Calculations on cubic PtCs₂Cl₆ [Fm3̄m] with GGA-PBE yield a lattice parameter along the a axis of 10.60 angstrom. As measured, PtCs2Cl6 (Fm-3m) has a = 10.19 Å (powder).
Calculations on monoclinic Zn₆S₂Se₃Te [Pm] with r²SCAN yield a lattice parameter along the a axis of 6.915 angstrom, a b-axis lattice constant of 4.001 angstrom, a cell length c of 9.777 angstrom, a density of 5.039 g/cm³, an average distance from each atom to its closest neighbor of 2.398 angstrom and a lattice parameter β (conventional cell) of 90.14 °.
Calculations on monoclinic Te [C2] with r2SCAN+D3(BJ) yield a lattice parameter along the a axis of 7.760 angstrom, a b-axis lattice constant of 4.482 angstrom, a cell length c of 5.931 angstrom, a density of 6.163 g/cm³, an average distance from each atom to its closest neighbor of 2.843 angstrom and a Te–neighbour distance averaged over the 2 closest atoms of 2.844 angstrom. In experiments on Te (rhombic (as listed), metallic), the density is 6.25 g/cm³.
Calculations on tetragonal CoVLi₂P₂ [P4̄m2] with GGA-PBE yield a lattice parameter along the a axis of 3.691 angstrom, a cell length c of 6.211 angstrom, a density of 3.645 g/cm³, an average distance from each atom to its closest neighbor of 2.420 angstrom and a V–neighbour distance averaged over the 4 closest atoms of 2.330 angstrom.
With GGA-PBEsol, we obtain for InGaAsSb [R3m] a lattice parameter along the a axis of 4.308 angstrom and a cell length c of 21.34 angstrom.
With GGA-PBEsol, we obtain for monoclinic Zn₂MgO₃ [Cm] a lattice parameter along the a axis of 11.78 angstrom, a b-axis lattice constant of 3.259 angstrom and a cell length c of 7.643 angstrom.
Calculations on N-phase NbNaO₃ with LDA yield a lattice parameter along the a axis of 5.417 angstrom, a cell length c of 13.58 angstrom, a density of 4.731 g/cm³, an average distance from each atom to its closest neighbor of 1.980 angstrom and a minimum interatomic distance of 1.890 angstrom. In experiments on it, a = 5.486, c = 13.73 Å (84 K, diffraction). In experiments on NbNaO3 (orthorhombic, Pbcm), the density is 4.55 g/cm³.
With GGA-PBEsol, we obtain for Re3As2S3 [P-62m] a lattice parameter along the a axis of 6.942 angstrom and a cell length c of 3.027 angstrom.
Calculations on Ga substituting for Si in MnSiN2 [Pna21] (1 in 8) with GGA-PBE yield a lattice parameter along the a axis of 5.288 angstrom, a b-axis lattice constant of 6.459 angstrom, a cell length c of 5.074 angstrom, an average nearest-neighbor distance at the 4-coordinate dopant site of 1.934 angstrom and a relative change in volume per atom of 0.883 %.
Calculations on a B_C center (next to 1 Hf, 2 Nb and 3 Ta) in monoclinic NbTa₂Hf₂C₅ [C2/m] (substitution level 1/15) with r²SCAN yield a lattice parameter along the a axis of 10.65 angstrom, a b-axis lattice constant of 3.209 angstrom, a cell length c of 7.861 angstrom, an average nearest-neighbor distance at the 6-coordinate dopant site of 2.276 angstrom and a relative change in volume per atom of 0.574 %.
With GGA-PBE, we obtain for monoclinic Pt₂GeSi [P2₁/m] a lattice parameter along the a axis of 5.735 angstrom, a b-axis lattice constant of 3.673 angstrom, a cell length c of 6.140 angstrom, a density of 12.61 g/cm³, an average distance from each atom to its closest neighbor of 2.464 angstrom and a lattice parameter β (conventional cell) of 90.25 °.
Calculations on monoclinic InSc₅N₆ [P2/m] with GGA-PBE yield a lattice parameter along the a axis of 5.576 angstrom, a b-axis lattice constant of 3.223 angstrom, a cell length c of 7.873 angstrom, a density of 4.973 g/cm³, an average distance from each atom to its closest neighbor of 2.250 angstrom and an In–neighbour distance averaged over the 6 closest atoms of 2.330 angstrom.
Calculations on rhombohedral K₅Cl₃Br₂ [R3̄m] with GGA-PBEsol yield a lattice parameter along the a axis of 4.482 angstrom, a cell length c of 55.02 angstrom, a density of 2.402 g/cm³, an average distance from each atom to its closest neighbor of 3.152 angstrom and a minimum interatomic distance of 3.131 angstrom.
Calculations on Al3GaAs4 [P-43m] with GGA-PBEsol yield a lattice parameter along the a axis of 5.686 angstrom.
Calculations on BaSrTi2O6 [Cm] with GGA-PBE yield a lattice parameter along the a axis of 5.677 angstrom, a b-axis lattice constant of 5.657 angstrom, a cell length c of 8.021 angstrom, a density of 5.373 g/cm³, an average distance from each atom to its closest neighbor of 2.054 angstrom and a Sr–neighbour distance averaged over the 12 closest atoms of 2.806 angstrom.
With GGA-PBEsol, we obtain for hexagonal Mn₂P [P6̄2m] a lattice parameter along the a axis of 5.998 angstrom and a cell length c of 3.216 angstrom. Measurements on it find a = 6.081, c = 3.46 Å (Fe2P type).
With r²SCAN, we obtain for a Na_Cd center (next to 4 Br and 2 S) in monoclinic CdSbS₂Br [C2/m] (substitution level 1/6) a lattice parameter along the a axis of 13.02 angstrom, a b-axis lattice constant of 3.894 angstrom, a cell length c of 9.943 angstrom, an average nearest-neighbor distance at the 6-coordinate dopant site of 2.846 angstrom and a relative change in volume per atom of -0.259 %.
Calculations on trigonal FeZr₆Te₂ [P31m] with r²SCAN yield a lattice parameter along the a axis of 7.809 angstrom and a cell length c of 3.604 angstrom.
Calculations on a (11-20) film of TaB₂ (slab thickness of about 9 Å) with GGA-PBEsol yield a lattice parameter along the a axis of 3.284 angstrom, a b-axis lattice constant of 5.351 angstrom, an average distance from each atom to its closest neighbor of 1.978 angstrom and a thickness between the outermost atoms of 7.738 angstrom.
Calculations on hexagonal MoWS₄ [P6̄m2] with rev-vdW-DF2 yield a lattice parameter along the a axis of 3.169 angstrom and a cell length c of 12.36 angstrom.
Calculations on an In_Hg center (next to 3 S and 1 Se) in rhombohedral Hg₂Cd₂S₃Se [R3m] (substitution level 1/8) with GGA-PBE yield a lattice parameter along the a axis of 4.279 angstrom, a cell length c of 41.74 angstrom, an average nearest-neighbor distance at the 4-coordinate dopant site of 2.583 angstrom and a relative change in volume per atom of 0.776 %.
Calculations on AuCuIn2O4 [C2/m] with GGA-PBEsol yield a lattice parameter along the a axis of 12.08 angstrom, a b-axis lattice constant of 3.303 angstrom, a cell length c of 5.691 angstrom, a density of 8.201 g/cm³, an average distance from each atom to its closest neighbor of 1.991 angstrom and a lattice parameter β (conventional cell) of 98.76 °.
With LDA, we obtain for an Al_Cd center (site 2 of 2) in orthorhombic Cd₄PbSe₅ [Imm2] (12.5% Al-doped) a lattice parameter along the a axis of 4.268 angstrom, a b-axis lattice constant of 22.61 angstrom, a cell length c of 5.827 angstrom, an average nearest-neighbor distance at the 4-coordinate dopant site of 2.408 angstrom and a relative change in volume per atom of -3.455 %.
With GGA-PBEsol, we obtain for In4AlP3As2 [R3m] a lattice parameter along the a axis of 4.155 angstrom and a cell length c of 50.95 angstrom.